Ti2Mn4Al3 [I4/mmm]
functional: r²SCAN
volume per atom: 14.7 A^3/atom

SnGeO4 [P-421m]
functional: r²SCAN
volume per atom: 10.7 A^3/atom

Cd5TeS4 [I-4m2]
functional: HSE06+D3
volume per atom: 26.1 A^3/atom

Cu2 Se2 Sn1 Te2 Zn1 [C2]
functional: r²SCAN+rVV10
volume per atom: 25.4 A^3/atom

Al2 Mg1 S2 Se2 [R-3m]
functional: r²SCAN
volume per atom: 23.1 A^3/atom

Br2 Ca3 Si1 [Immm]
functional: r²SCAN+rVV10
volume per atom: 28.4 A^3/atom

NbP [P-6m2]
functional: r²SCAN
volume per atom: 16.0 A^3/atom

Hg3CdS4 [I-42m]
functional: r²SCAN+rVV10
volume per atom: 25.4 A^3/atom

Ba2 Li2 Tl1 [C2/c]
functional: r²SCAN
volume per atom: 36.0 A^3/atom

Al3 Ca1 Mg9 [C2/m]
functional: r²SCAN
volume per atom: 22.0 A^3/atom

Nb1 Ti2 Zn1 [I4/mmm]
functional: r²SCAN
volume per atom: 16.4 A^3/atom

Al1 Hf4 N3 [P63/mmc]
functional: r²SCAN
volume per atom: 13.6 A^3/atom

L12 TaRh3 [Pm-3m]
functional: r²SCAN
volume per atom: 14.4 A^3/atom
experimental value: volume = 14.38 Å³/atom (diffraction)

tetragonal Cu2S
functional: r²SCAN
volume per atom: 14.6 A^3/atom
experimental value: volume = 15.02 Å³/atom (diffraction)

Al4CO4 [Cmc21]
functional: r²SCAN+rVV10
volume per atom: 12.3 A^3/atom
experimental value: volume = 12.46 Å³/atom (diffraction)

Cr2 Mn1 O8 [P-3]
functional: r²SCAN+rVV10
volume per atom: 12.9 A^3/atom

N2 Sb1 Th2 [I4/mmm]
functional: r²SCAN
volume per atom: 22.8 A^3/atom
experimental value: volume = 22.25 Å³/atom (diffraction)

Si3 Ti5 [P63/mcm]
functional: r²SCAN
volume per atom: 15.3 A^3/atom
experimental value: volume = 15.57 Å³/atom (diffraction)

Ga7 Ni2 Y3 [Cmmm]
functional: r²SCAN
volume per atom: 18.2 A^3/atom

Co1 Sc1 Te1 [F-43m]
functional: r²SCAN
volume per atom: 18.2 A^3/atom

Ca2 Cl2 S1 [P-3m1]
functional: r²SCAN
volume per atom: 26.4 A^3/atom

Ra2HBr2F [P4/nmm]
functional: r²SCAN
volume per atom: 27.7 A^3/atom

Ba1 Cu1 O7 V2 [Pnma]
functional: r²SCAN+U
volume per atom: 14.2 A^3/atom
experimental value: volume = 14.17 Å³/atom (diffraction)

kappa-Zr9Mo4Ni
functional: r²SCAN
volume per atom: 20.2 A^3/atom